The neutral V_Ti defect in orthorhombic Si₄TiZr in Amm2, no. 38 (30-atom simulation cell, with respect to the elemental phases) was studied in PET-OMAD-S (machine-learned potential), where its formation enthalpy equals 3.07 eV.
The Sn_Al defect (site 2 of 2) in trigonal AlGa₂N₃ in P3m1, no. 156 (25% Sn substitution) was studied in PBE+D3(BJ) (remark: doubtful), where its total spin magnetic moment of the cell equals 0.166 μ_B and its largest atomic spin magnetic moment equals 0.045 μ_B.
Within PBE, the (110) facet of B2 AlRh in Pm3̄m, no. 221 (17.0 Å slab) is found to have a DOS within ~0.2 eV of E_F of 0.304 states/eV per atom.
Within r2SCAN, the (100) facet of orthorhombic S₂Zr in Pca2₁, no. 29 (9.6 Å slab) is found to have an ionization potential of 4.46 eV. As measured, S2Zr (P-3m1) has an ionisation energy of 6.9 eV (single crystal, (001) face, photoemission threshold).
The P_C defect (site 6 of 6) in trigonal C₆Si₅Sn in P3m1, no. 156 (1 of 24 replaced) was studied in PW91 (remark: doubtful), where its total spin magnetic moment of the cell equals 0.003 μ_B and its largest atomic spin magnetic moment equals 0.001 μ_B.
Within MACE-MPA-0 (machine-learned potential), tetragonal Ba₂NbO₆Sc in P4/mmm, no. 123 is found to have an average volume per atom of 14.6 Å3/atom.
An atomically thin sheet of orthorhombic Br₄Hf₂N₄TiZr in Fmm2, no. 42 (1L nanosheet) was studied in SCAN, where its m_h* (harmonic average over directions) equals 0.394 mₑ.
Within r2SCAN+D3(BJ), the (112̄0) facet of trigonal AsCd₂Cl in P3m1, no. 156 (4.5 Å slab) is found to have a computed electronic band gap of 2.10 eV.